Calculated properties

CsYBiH (space group P3m1) was studied in PBEsol, where its formation energy from the elements equals -0.43 eV/atom.

Na2PtSe2 (space group Cmc21) (+1.2% uniaxial strain along [010]) was studied in HSE06, where its computed lowest direct bandgap equals 2.439 eV, its strain energy Es equals 0.300 meV per atom and its axial stress under uniaxial loading (tensile positive) equals 0.350 GPa.

B19 VPt (+4.5% uniaxial strain along [001]) was studied in PBEsol, where its average volume per atom equals 14.1 Å³ per atom. When unstrained VPt (P4/mmm) is measured, the volume is 14.08 Å³/atom (diffraction).

CaPt3Al2 (space group P6/mmm) was studied in PBEsol, where its average DOS within approximately ±0.4 eV of the Fermi level equals 0.300 states/eV per atom, its arithmetic mean of the Voigt and Reuss shear moduli equals 80.82 GPa, its isotropic Young's modulus in the Voigt–Reuss–Hill (VRH) scheme equals 205.0 GPa, its C11 equals 251.5 GPa, its C12 equals 73.03 GPa and its C13 equals 97.73 GPa.